Formula & Space group & System & Theory & Remark & Result & lab value \\
\hline
MoFe & Cmme & -1% uniaxial strain along [100] & GGA-PBE & - & density of states within about 0.2 eV of the Fermi level 0.755 states/eV per atom; spin polarisation near the Fermi level 5.47 %; largest spin moment on one atom 2.242 μB & - \\
hexagonal Cu$_3$PAs & P$\bar{6}$m2 & - & GGA-PBEsol & - & density 5.865 g/cm³; mean distance to the nearest neighbour 2.248 Å; lattice constant a 3.792 Å; lattice constant c 6.741 Å; mean distance from the Cu site to its first shell of neighbours 2.355 Å & - \\
trigonal CdZnTe$_2$ & P3m1 & - & GGA-PBEsol & - & volume 31.8 Å³/atom & - \\
orthorhombic GaAlPSb & Pmm2 & - & PW91 & doubtful: the gap is so narrow that the bands may be inverted & electron effective mass 0.15 m_e & - \\
RuIrNi & P3m1 & - & r²SCAN & doubtful & magnetic moment 0.29 μB/atom & - \\
monoclinic HfZrTi$_2$O$_8$ & Pm & +1.6% biaxial strain in the (001) plane, other dimensions held & PBE+U & - & calculated smallest direct gap 3.563 eV & - \\
trigonal YBiIn$_2$O$_6$ & P$\bar{3}$m1 & +3% biaxial strain in the (0001) plane & SevenNet-l3i5 (machine-learned potential) & - & volume 15.5 Å³/atom & - \\
orthorhombic Ga$_2$Al$_3$Sb$_4$As & Imm2 & - & GGA-PBEsol & - & hole mass (harmonic mean over directions) 0.112 m_e & - \\
tetragonal ThRu$_2$Sn$_2$ & I4/mmm & - & MS2 & - & formation energy -0.37 eV/atom & - \\
tetragonal Ca$_2$MgMn$_2$O$_7$ & I4/mmm & - & r²SCAN & - & largest spin moment on one atom 2.710 μB & - \\
orthorhombic silver aluminum telluride (AgAlTe$_2$) & Amm2 & - & r2SCAN+D3(BJ)-ATM & - & density of states within about 0.2 eV of the Fermi level 0.209 states/eV per atom; mean Fermi velocity 9.890 10⁵ m/s & - \\
cubic MgLu$_2$Al & Fm$\bar{3}$m & - & GGA-PBEsol & - & density of states within about 0.2 eV of the Fermi level 0.577 states/eV per atom; mean Fermi velocity 4.029 10⁵ m/s & - \\
β-silicon nitride & P6$_3$/m & +2% biaxial strain in the (0001) plane, other dimensions held & CHGNet 0.3.0 (machine-learned potential) & - & energy relative to the unstrained cell 12.41 meV/atom; mean in-plane stress, positive in tension 8.513 GPa & - \\
SiGe7 & Pmm2 & +2% biaxial strain in the (100) plane & r²SCAN & - & energy relative to the unstrained cell 9.769 meV/atom; mean in-plane stress, positive in tension 3.401 GPa & - \\
rhombohedral AgNbS$_3$ & R3c & - & GGA-PBEsol & - & lattice constant a 6.341 Å; lattice constant c 16.90 Å; density 5.029 g/cm³; mean distance to the nearest neighbour 2.366 Å & - \\
BiInSe$_3$ & - & atomically thin sheet, +2.4% uniaxial strain in its plane, at right angles to a shortest lattice vector & HSE06@PBE & - & ionization potential 6.11 eV & - \\
tetragonal Pb$_2$ZrHfO$_6$ & P4/mmm & - & GGA-PBE & - & calculated smallest direct gap 2.364 eV & - \\
Mn2P2O7 & P21/c & +1.6% biaxial strain in the (001) plane, other dimensions held & HSE & not the ground state & magnetic moment 0.91 μB/atom & - \\
GaAlO3 & Pmn21 & +1% biaxial strain in the (001) plane & DFT-LDA & doubtful & hole mass (harmonic mean over directions) 2.479 m_e & - \\
corundum-type gallium oxide & - & +2.4% uniaxial strain along [11-20], other dimensions held & GFN1-xTB (tight binding) & - & energy relative to the unstrained cell 3.866 meV/atom; uniaxial stress, positive in tension 4.708 GPa & - \\
trigonal Pb$_3$In$_2$S$_6$ & P3m1 & - & rev-vdW-DF2 & - & formation energy -0.46 eV/atom & - \\
alpha-PbO2-type titanium dioxide & - & - & r²SCAN & doubtful & electron effective mass 2.05 m_e & TiO2 (anatase, I41/amd): electron mass = 1 m_e (smallest effective mass, slightly oxygen-deficient) \\
cubic Li$_2$CdPb & Fm$\bar{3}$m & - & r²SCAN & - & volume 19.7 Å³/atom & volume = 18.71 Å³/atom (diffraction) \\
tetragonal Mn$_2$FeCo & P4mm & +1.5% biaxial strain in the (110) plane, other dimensions held & PW91 & - & density of states within about 0.2 eV of the Fermi level 0.899 states/eV per atom; mean Fermi velocity 1.940 10⁵ m/s; spin polarisation near the Fermi level 56.42 %; largest spin moment on one atom 2.663 μB & - \\